Task: estimate the r²SCAN+rVV10 result for PbCdI4 (No. 156).
Answer: softest optical mode frequency at q = 0 (negative if unstable) 15.62 cm⁻¹

Q: What does EAM (force field) give for W4Ag (I4/m)?
A: The C44 is 133.2 GPa, the Poisson's ratio from the Hill-averaged bulk and shear moduli is 0.295, the longitudinal sound speed in the polycrystalline material is 4.946 km/s, the polycrystalline transverse sound velocity is 2.666 km/s and the Debye characteristic temperature from elastic data is 347.9 K.

Task: estimate the WC result for tetragonal strontium tin titanium oxide Sr$_2$SnTiO$_6$ (P4/mmm) (starting from the P4/mmm structure).
Answer: calculated E$_g$ 1.9 eV

Q: What does SevenNet-l3i5 (machine-learned potential) give for tetragonal lead zirconium titanium oxide Pb$_3$ZrTi$_2$O$_9$ (P4mm) (ε$_{biax}$ = -0.75% in the (001) plane)?
A: The volume is 15 Å3/atom.

Q: What does GGA-PBEsol give for rhombohedral ordered Si$_{0.5}$Ge$_{0.125}$Sn$_{0.375}$ (R3m)?
A: The lattice constant a is 4.124 Å, the unit cell dimension c is 41.18 Å, the mass density is 4.445 g/cm^3, the average nearest-neighbor distance is 2.489 Å, the minimum first-shell coordination distance d$_{min}$ of Si is 2.353 Å and the longest Si bond length in the first coordination shell is 2.586 Å.

Task: estimate the PBE+D3 result for hexagonal potassium mercury bismuth antimonide K$_2$Hg$_2$BiSb (P$\bar{6}$m2) (external pressure of 1 GPa) (remark: doubtful: it relaxed to a cell whose proportions differ from the given one's by over 8%).
Answer: calculated E$_g$ 0.0 eV

Task: estimate the SCAN result for orthorhombic Cr$_3$CN$_2$ (Immm).
Answer: total magnetic moment per atom 1.2 μ_B/atom

Q: What does GGA-PBEsol give for monoclinic indium copper oxide InCu$_7$O$_4$ (P2/m)?
A: The calculated E$_g$ is 0.0 eV.

Task: estimate the PET-OMat-S (machine-learned potential) result for rhombohedral ordered Ga$_{0.75}$Al$_{0.25}$Sb (R3m) (-1% [0001] uniaxial strain).
Answer: volume 30 Å3/atom

Task: estimate the GGA-PBEsol result for IrCo5 (Cmmm) (-3% uniaxial strain along [100], other dimensions held).
Answer: average nearest-neighbor distance 2.420 Å, minimum first-shell coordination distance d$_{min}$ of Co 2.387 Å and longest Co bond length in the first coordination shell 2.530 Å

Task: estimate the PET-OMat-S (machine-learned potential) result for monoclinic Zn$_6$S$_2$Se$_3$Te (Cm).
Answer: B$_0$ 56 GPa

Task: estimate the GGA-PBE result for trigonal ordered In$_{0.5}$Ga$_{0.25}$Al$_{0.25}$N (P3m1).
Answer: volume 14 Å3/atom

Task: estimate the GGA-PBEsol result for tetragonal PbSiGe$_2$ (P$\bar{4}$m2) (lattice fixed to that of SnSiGe$_2$).
Answer: B$_0$ 69 GPa

Q: What does GGA-PBEsol give for PbHf3Se8 (Cmmm) (-0.75% uniaxial strain along [010])?
A: The electronic density of states near the Fermi level (within about 0.4 eV) is 0.426 states/eV per atom, the energy relative to the unstrained structure is 0.505 meV per atom and the σ (uniaxial, tension positive) is -0.752 GPa.

Task: estimate the r²SCAN result for trigonal NbSi$_5$C$_6$ (P3m1) (ε$_{biax}$ = -1.6% in the (0001) plane).
Answer: electronic density of states near the Fermi level (within about 0.4 eV) 0.188 states/eV per atom, energy relative to the unstrained structure 9.798 meV per atom and mean in-plane normal stress in the tension-positive convention -9.300 GPa

Q: What does PET-OMAD-S (machine-learned potential) give for orthorhombic vanadium niobium tantalum carbide V$_2$NbTa$_2$C$_5$ (Imm2)?
A: The B$_0$ is 291 GPa.

Task: estimate the WC result for Mg5HgO6 (Cmmm) (at 5 GPa).
Answer: calculated E$_g$ 0.0 eV

In the lab, SiO2 (P42/mnm) shows a formation enthalpy of -874.4 kJ/mol (stishovite, 298 K).
Task: estimate the LDA result for stishovite (silica) (remark: doubtful: it includes the strain energy of another functional's geometry).
Answer: formation energy per atom -3.1 eV atom⁻¹

Task: estimate the PET-OMat-S (machine-learned potential) result for FeIr2Ni (P4/mmm) (remark: not the ground state).
Answer: softest optical mode frequency at q = 0 (negative if unstable) 116.7 cm⁻¹

Q: What does GGA-PBEsol give for CdZn3Se4 (Pm)?
A: The volume is 24 Å3/atom.

Q: What does PBEsol+U give for orthorhombic lead iron niobium oxide Pb$_2$FeNbO$_6$ (Pmm2) (non-spin-polarized) (remark: doubtful: it includes the strain energy of another functional's geometry)?
A: The E − E$_{FM}$ (reference started ferromagnetic) is 2189 meV per Fe atom.

Task: estimate the r²SCAN result for orthorhombic barium rubidium iron arsenide BaRbFe$_4$As$_4$ (Cmmm) (FM).
Answer: total magnetic moment per atom 0.9 μ_B/atom

Task: estimate the GGA-PBEsol result for rhombohedral ordered Al$_{0.5}$Ga$_{0.5}$N (R3m).
Answer: calculated E$_g$ (direct) 2.587 eV

Task: estimate the r²SCAN+rVV10 result for trigonal ordered Cd$_{1.5}$Mg$_{0.5}$CuO$_3$ (P31m).
Answer: total magnetic moment per atom 0.2 μ_B/atom

Q: What does HSE06@PBE give for monoclinic ZrGe$_3$Si$_2$N$_8$ (C2)?
A: The calculated E$_g$ is 3.1 eV.

Task: estimate the PET-OMAD-S (machine-learned potential) result for orthorhombic tungsten molybdenum silicide W$_2$MoSi$_6$ (C222) (ε$_{biax}$ = -0.5% in the (001) plane).
Answer: energy relative to the unstrained structure 0.827 meV per atom and mean in-plane normal stress in the tension-positive convention -1.998 GPa

Experiment gives HfO2 (P21/c) a highest zone-centre phonon of 773 cm⁻¹ (Raman scattering).
Q: What does GGA-PBE give for o-hafnium oxide (Pca2$_1$) (remark: without LO-TO splitting)?
A: The highest optical phonon frequency at Γ is 720 cm⁻¹.

Q: What does rev-vdW-DF2 give for monoclinic Hf$_2$MoS$_3$Te$_3$ (Cm)?
A: The lattice constant a is 18.68 Å, the b is 3.582 Å, the unit cell dimension c is 6.385 Å, the mass density is 7.243 g/cm^3, the average nearest-neighbor distance is 2.591 Å and the ∠(a, c) of the conventional cell is 90.35 °.

Task: estimate the HSE06@PBE result for monoclinic In$_2$Al$_4$PAs$_5$ (Cm).
Answer: calculated E$_g$ (direct) 2.010 eV

Q: What does PET-OMat-S (machine-learned potential) give for orthorhombic tantalum tungsten silicide Ta$_2$WSi$_3$ (Cmcm)?
A: The volume is 16 Å3/atom.

Task: estimate the rVV10 result for trigonal Cd$_2$FeClBr$_5$ (P3m1) (ε$_{biax}$ = -0.75% in the (0001) plane).
Answer: lattice constant a 3.893 Å, unit cell dimension c 18.50 Å, mass density 4.892 g/cm^3, average nearest-neighbor distance 2.732 Å, minimum first-shell coordination distance d$_{min}$ of Cl 2.684 Å and longest Cl bond length in the first coordination shell 2.684 Å

Task: estimate the PET-MAD-S 1.6 (machine-learned potential) result for VW2Ge3Si3 (Cm).
Answer: G$_H$ 150.5 GPa and polycrystalline Young's modulus (Hill) 352.7 GPa